When In₂N₄SnZn (#121) is calculated with HSE06, the calculated band gap E_g is 0.83 eV.

We ran r2SCAN on O₆Rh₃Tl (#63) and found that its calculated band gap E_g is 0.00 eV.

We ran r2SCAN+U on O₃₂OsW₈Zn₇ (#3) and found that its calculated band gap E_g is 0.80 eV.

We ran HSE06 on PRhSe (#198) and found that its calculated band gap E_g is 1.86 eV.

When Al₁₆Br₁₁I₁₃P₈ (#1) is calculated with HSE06, the calculated band gap E_g is 2.81 eV.

We ran r2SCAN on CsGaH₃ (#164) and found that its calculated band gap E_g is 2.75 eV.

We ran HSE06 on Li2CaMo6Se8 (P-1) and found that its calculated band gap E_g is 1.81 eV.

When O₁₆SnTi₇ (#11) is calculated with HSE06, the calculated band gap E_g is 3.82 eV.

When Cd₄ClHHg₃O₇ (#12) is calculated with HSE06, the calculated band gap E_g is 1.84 eV.

When Ba₆CaNi₂O₁₈W₃ (#87) is calculated with HSE06, the calculated band gap E_g is 4.47 eV.

When O₅Sb₂Si (#36) is calculated with HSE06, the calculated band gap E_g is 4.47 eV.

We ran r2SCAN on HfMgPt₅ (#123) and found that its calculated band gap E_g is 0.00 eV.

We ran HSE06 on perovskite LuNdO₃ (remark: 4f levels left out) and found that its calculated band gap E_g is 6.16 eV.

We ran r2SCANh on Ti4Sn11TeO32 (Fmmm) and found that its calculated band gap E_g is 2.09 eV.

We ran HSE06 on W3TeS5 (P31m) and found that its calculated band gap E_g is 1.18 eV.

When Ba4ZrS6 (R-3c) is calculated with HSE06, the calculated band gap E_g is 2.81 eV.

We ran DD-r2SCANH with spin-orbit coupling on As₆S₅ (#1) and found that its calculated band gap E_g is 2.59 eV.

We ran HSE06 on vanadyl arsenate (#85) and found that its calculated band gap E_g is 3.66 eV.

When Au₂CdO₄ (#88) is calculated with G0W0 with spin-orbit coupling, the calculated band gap E_g is 2.89 eV.

When wolframite-type scandium tantalate is calculated with HSE06, the calculated band gap E_g is 5.83 eV.

We ran HSE06 on NaInSn2Se2S4 (C2/m) and found that its calculated band gap E_g is 2.00 eV.

When Zn18GaHf5Zr15N40 (P1) is calculated with r2SCAN, the calculated band gap E_g is 0.00 eV.

When GaHgInP₄Sn (#82) is calculated with DD-r2SCANH with spin-orbit coupling, the calculated band gap E_g is 1.20 eV.

When CsSi (C2/c) is calculated with r2SCAN+rVV10, the calculated band gap E_g is 1.78 eV.

We ran HSE06 on skippenite (Bi2TeSe2) (R-3m) and found that its calculated band gap E_g is 1.19 eV. When Bi2TeSe2 (alloy, R-3m) is measured, the band gap is 0.25 eV (ARPES at 10-80 K).

We ran HSE06+D3 on As₄CsGaSi₂ (#119) and found that its calculated band gap E_g is 0.00 eV.

When Ti4Sn14IrAsO40 (P-1) is calculated with r2SCANh, the calculated band gap E_g is 1.92 eV.

When GdK₅O₄ (#59) is calculated with r2SCAN+rVV10, the calculated band gap E_g is 2.33 eV.

We ran r2SCAN+rVV10 on SbO(AsO4) (P21/c) and found that its calculated band gap E_g is 2.42 eV.

We ran HSE06 on Ti3Te2O12 (P321) and found that its calculated band gap E_g is 3.67 eV.

We ran HSE06 on strontium scandate (#63) and found that its calculated band gap E_g is 4.49 eV.

We ran HSE06 on AlCoFeTi (#216) and found that its calculated band gap E_g is 1.45 eV.